{"compound": "Ba2YAlSe5 (barium yttrium aluminum selenide)", "space_group": "P2_1/m", "method": "r2SCAN+rVV10", "magnetization M [μB per atom]": 0.00}
{"compound": "BaHgO2 (barium mercury oxide)", "space_group": "R-3m", "method": "G₀W₀@r2SCAN", "calculated smallest vertical QP gap minus fundamental QP gap (G₀W₀ without e–h interaction) [eV]": 0.07}
{"compound": "KPd4B4 (potassium palladium boride)", "space_group": "I4/m", "method": "DFT-PBE", "magnetization M [μB per atom]": 0.00}
{"compound": "hexagonal GST-147", "space_group": "P-3m1", "method": "vdW-DF-cx", "magnetization M [μB per atom]": 0.00}
{"compound": "Ba3Ca2Ti2O9 (barium calcium titanium oxide)", "space_group": "R-3m", "method": "DFT-r2SCAN", "calculated band gap [eV]": 2.95}
{"compound": "Sc2Pt3Si2 (scandium platinum silicide)", "space_group": "Pbam", "method": "DFT-PBE", "ΔHf [eV per atom]": -1.19}
{"compound": "LaSbTe", "space_group": "P4/nmm", "method": "rev-vdW-DF2", "crystal density [g cm⁻³]": 6.94, "energy relative to competing phases [meV per atom]": 9, "DOS at the Fermi level [per eV per atom]": 0.20}
{"compound": "UO3 (uranyl oxide)", "space_group": "P6_322", "method": "DFT-r2SCAN", "mean atomic volume [Å³/atom]": 14.7, "experiment": "UO3 (Pm-3m): volume = 18.06 Å³/atom (diffraction)"}
{"compound": "AgCuS (silver copper sulfide)", "space_group": "Cmcm", "method": "DFT-r2SCAN", "crystal density [g cm⁻³]": 6.14, "energy relative to competing phases [meV per atom]": 12, "E_coh [eV per atom]": 3.42, "experiment": "density = 6.26 g/cm³ (stromeyerite, calculated from X-ray cell)"}
{"compound": "K3InBr4 (potassium indium bromide)", "space_group": "R3m", "method": "DFT-HSE06", "calculated smallest valence-to-conduction band separation at the same k-point [eV]": 2.72}
{"compound": "MgMnF4 (magnesium manganese fluoride)", "space_group": "Pnc2", "method": "r2SCAN+U+rVV10", "magnetization M [μB per atom]": 0.00}
{"compound": "quadruple perovskite Cu3Fe4O12Tb", "method": "r2SCAN+U", "crystal density [g cm⁻³]": 6.36, "energy relative to competing phases [meV per atom]": 18}
{"compound": "As3Cu2Gd2O", "space_group": "P4/nmm", "method": "r2SCAN+rVV10", "max. atomic moment [μB]": 7.04, "magnetization [T]": 0.00, "magnitude of the spin polarisation of the Fermi-level density of states [%]": 0.0, "energy advantage of parallel spin alignment over the best alternative arrangement [meV per magnetic atom]": -5}
{"compound": "Rb2SrHfO4 (rubidium strontium hafnium oxide)", "space_group": "P2/c", "system": "compare: mixture", "method": "DFT (LDA)", "DFT-LDA atomic volume [Å³/atom]": 16.13, "LDA-calculated formation enthalpy ΔHf at 0 K [eV per atom]": -2.839}
{"compound": "CsNbTeO6", "space_group": "Ima2", "method": "DFT-r2SCAN", "incompressibility [GPa]": 121}
{"compound": "NaLiO (sodium lithium oxide)", "space_group": "P4/nmm", "method": "G₀W₀@r2SCAN", "calculated smallest vertical QP gap minus fundamental QP gap (G₀W₀ without e–h interaction) [eV]": 0.00}